We ran r2SCAN meta-GGA on Al4 Au3 Pd1 [R3] and found that its total magnetic moment per atom is 0.00 μB/atom. When Bi1 I1 Sr2 [Fd-3m] is calculated with HSE06 hybrid DFT, the calculated bandgap energy is 1.48 eV. When Bi2HfO4Se [P21/c] is calculated with r2SCAN+rVV10, the volume is 15.7 Å³ per atom. We ran r2SCAN's bands fitted to HSE06's (with spin-orbit coupling) on BiGa2Ge4SbTe12 [P1] (temperature: 600, bands: hse06, carriers: holes, doping: 19) and found that its bandgap of the input band structure (HSE06 with SOC) is 0.75 eV. When PtVB5As2P4O26 [P2] is calculated with r2SCAN meta-GGA, the total magnetic moment per atom is 0.00 μB/atom. We ran r2SCAN meta-GGA on Fe3 Ni2 [R-3m] and found that its maximum atomic magnetic moment μ<sub>max</sub> is 3.00 μB, its saturation magnetic polarisation J<sub>s</sub> is 2.08 T, its abs(P(E<sub>F</sub>)) is 71 % and its energy of the lowest non-ferromagnetic order relative to the ferromagnetic state is 103 meV per magnetic atom. Experimentally, Fe0.6Ni0.4 (alloy, Fm-3m) has an ordered moment of 2.44 μB (polycrystal, for Fe, 298 K, disordered, neutron scattering). Experimentally, Fe0.6Ni0.4 (alloy, L1_0, P4/mmm) has a saturation magnetisation of 1.847 T (film, partially ordered, alternate monolayer deposition). We ran r2SCAN meta-GGA on F6 Ge1 Hg1 [P-1] and found that its calculated bandgap energy is 3.03 eV. We ran DD-r2SCANH with spin-orbit coupling on defect chalcopyrite MgGa<sub>2</sub>Se<sub>4</sub> and found that its calculated bandgap energy is 3.34 eV. Experiment gives it a band gap of 2.96 eV (defect chalcopyrite-like, tetragonal, powder, 300 K, UV-Vis-NIR diffuse reflectance).